Simulation summary

We ran PBE0@PBE on a sheet of AuBr (P42/ncm) (4 layers) and found that its ionisation energy is 6.17 eV. We ran DFT-r2SCAN on the (111) facet of cuprite-type Ag2O (10.9 Å thick) and found that its ionisation energy is 5.06 eV. When the (001) facet of BaN2Si (Cmce, orthorhombic) (11.3 Å thick) is calculated with RPBE, the ionisation energy is 3.11 eV. We ran r²SCAN+rVV10 on the (100) facet of nadorite (ClO2PbSb) (8.5 Å thick) and found that its ionisation energy is 6.02 eV. When the (100) facet of Cu3In2AlO6 (copper indium aluminum oxide) (C2/m, monoclinic) (14.3 Å thick) is calculated with DFT-PBE, the ionisation energy is 5.66 eV. When the (110) surface of Rb2SiF6 (Fm-3m) (6.1 Å film) is calculated with DFT-PBE, the ionisation energy is 7.90 eV. When a sheet of MoSTe is calculated with DFT-HSE06 (remark: doubtful), the ionisation energy is 5.80 eV. We ran DFT-r2SCAN on the (111) facet of Na2Te (sodium telluride) (Fm-3m, cubic) (4.1 Å thick) and found that its ionisation energy is 4.30 eV. We ran DFT-r2SCAN on the (110) facet of O4SiZr (F-43m, cubic) (5.8 Å thick) and found that its ionisation energy is 5.53 eV. When GaSe (P-6m2) is measured, the ionisation energy is 5.4 eV (ultraviolet photoemission in ultrahigh vacuum). When a freestanding sheet of GaSe (gallium selenide) (P-6m2, hexagonal) (3 monolayers) is calculated with DFT (LDA), the ionisation energy is 5.47 eV. Experimentally, SnO2 (rutile, P42/mnm) has an ionisation energy of 8.5 eV. When the (0001) surface of SnO2 (P3221) (10.4 Å film) is calculated with DFT-HSE06, the ionisation energy is 8.51 eV. When the (001) facet of stolzite (O4PbW) (6.0 Å thick) is calculated with DFT-PBEsol, the ionisation energy is 6.11 eV. We ran DFT (LDA) on a freestanding sheet of InS (indium sulfide) (P-6m2, hexagonal) (2 monolayers) and found that its ionisation energy is 6.29 eV. When a freestanding sheet of AsCrS4 is calculated with DFT-PBE (remark: not the ground state), the ionisation energy is 5.86 eV. When a sheet of WMo2S6 (Cm) (1 layer) is calculated with PBE+D3(BJ), the ionisation energy is 5.85 eV. We ran DFT (LDA) on the (11-20) facet of Pb2SeTe (R-3m, rhombohedral) (4.4 Å thick) and found that its ionisation energy is 4.84 eV. We ran MS2 on a freestanding sheet of germanane (GeH) (P-3m1, trigonal) (3 monolayers) and found that its ionisation energy is 5.09 eV. We ran PBE0@PBE on the (11-20) facet of Pb2SSe (R-3m, rhombohedral) (8.6 Å thick) and found that its ionisation energy is 5.50 eV. When a freestanding sheet of SSeSn (P6_3mc, hexagonal) (4 monolayers) is calculated with DFT (LDA) (remark: doubtful), the ionisation energy is 6.77 eV. When the (11-20) surface of LaYO3 (P3m1) (5.7 Å film) is calculated with HSE06@PBE, the ionisation energy is 5.02 eV. When the (100) facet of Al2As2In3Sb3 (Imm2, orthorhombic) (6.7 Å thick) is calculated with DFT-r2SCAN, the ionisation energy is 4.86 eV. We ran PBE0@PBE on a freestanding sheet of IOY (P4/nmm, tetragonal) (1-layer-thick film) and found that its ionisation energy is 7.25 eV. In the lab, SiO2 (amorphous) shows an ionisation energy of 9.4 eV. When the (110) surface of stishovite (SiO2) (P42/mnm) (9.0 Å film) is calculated with PBE+D3(BJ), the ionisation energy is 7.74 eV. We ran HSE06@PBE on a sheet of HfZrS4 (P21/m) (2 layers) and found that its ionisation energy is 6.89 eV.